Within PBEsol, tetragonal PbSrTa₂O₆ (space group P4/mmm, No. 123) (-0.75% (110) biaxial strain) is found to have a V/N of 13 Å³ per atom.
Within LDA, monoclinic GaNbO₄ (space group C2/m, No. 12) is found to have a V/N of 12 Å³ per atom. Experimentally, GaNbO4 (C2) has a volume of 12.59 Å³/atom (diffraction).
Within PET-OMAD-S (machine-learned potential), trigonal In₂BSb₃ (space group P3̄m1, No. 164) (+2% (112̄0) biaxial strain) is found to have a V/N of 24 Å³ per atom.
CuPt-ordered In₀.₅Ga₀.₅Sb was studied in PBE, where its V/N equals 33 Å³ per atom.
Within PBE, TiSnS4 (space group Imma) (-1.5% biaxial strain in the (001) plane) is found to have a V/N of 22 Å³ per atom.
cubic Sr₂SnTiO₆ (space group Fm3̄m, No. 225) (5 GPa) was studied in rigid-ion Morse (force field), where its V/N equals 12 Å³ per atom.
Within WC, orthorhombic AuNiB (space group Pmn2₁, No. 31) is found to have a V/N of 12 Å³ per atom.
rhombohedral Sn₃Ge₂Si₉ (space group R3m, No. 160) was studied in PET-OMat-S (machine-learned potential), where its V/N equals 24 Å³ per atom.